First-principles data

- Fe2B (I4/mcm), spins parallel: DFT-LDA magnetic moment per atom 0.84 μB/atom; vs measured: Fe2B (I4/mcm): net moment 1.27 μB/atom (at a low temperature, by magnetometry, on a single crystal)
- Fe5Ga (P4/mmm), on the lattice of Fe5Si: r2SCAN meta-GGA density of states N(E) averaged over approximately E$_F$ ± 0.2 eV 0.551 states/eV per atom, spin polarization near the Fermi level -47.26 %, Hill-averaged shear modulus G$_H$ 71.64 GPa, Young's modulus (Voigt–Reuss–Hill average) 191.2 GPa, elastic modulus C$_{11}$ 226.9 GPa, elastic modulus C$_{12}$ 184.0 GPa
- demicheleite-(I) (BiSI) (Pnma): PBE0@PBE calculated VBM–CBM gap 3.16 eV; vs measured: band gap 1.59 eV
- Cd4Hg2SeSTe4 (C222): HSE06 hybrid DFT calculated lowest direct bandgap 0.762 eV
- Ca$_3$Ir$_2$O$_6$ (R$\bar{3}$c), using the Ca$_3$Co$_2$O$_6$ cell parameters: r2SCAN meta-GGA mean nearest-neighbor separation 2.108 angstrom, mean distance d$_{avg}$ of the 6 nearest atoms from the Ir site 2.064 angstrom
- Sc$_6$RuTe$_2$ (P$\bar{6}$2m): PBEsol+DMFT largest paramagnetic-state d-shell local moment at long times 0.079 Bohr magnetons, largest instantaneous d-electron local moment 1.479 Bohr magnetons, mass enhancement factor 1.011
- C10H14O4Pt (P-1), at 1.5 GPa: HSE12 calculated VBM–CBM gap 3.93 eV
- BaRuN$_3$ (C2/m): DFT (PBEsol) formation energy from the elements -0.30 eV atom⁻¹